First-principles data

formula	symmetry	method	result	experiment
AgBiP2Se6	P312	DD-r²SCANH with spin-orbit coupling	computed band-gap energy 1.9 eV	AgBiP2Se6 (R-3): band gap = 1.4 eV (powder, 295 K, diffuse reflectance)
NaWO2N	Pmc21, orthorhombic	r²SCAN+rVV10	mean atomic volume 12 A^3/atom	-
Cs2LiTlF6	R-3m	HSE	computed band-gap energy 5.5 eV	-
Sr(BH4)2	R-3	r²SCAN	formation energy per atom -0.4 eV/atom	-
ZrRhSb	F-43m	r²SCAN	total (electronic + ionic) dielectric constant 22	-
LiTl2InF6	Fm-3m	HSE	total (electronic + ionic) dielectric constant 29	-
Sc3ZnO	Pm-3m, cubic	r²SCAN	magnetic moment 0.0 μB per atom	-
SrTe2O6	Ima2, orthorhombic	r²SCAN	mean atomic volume 17 A^3/atom	-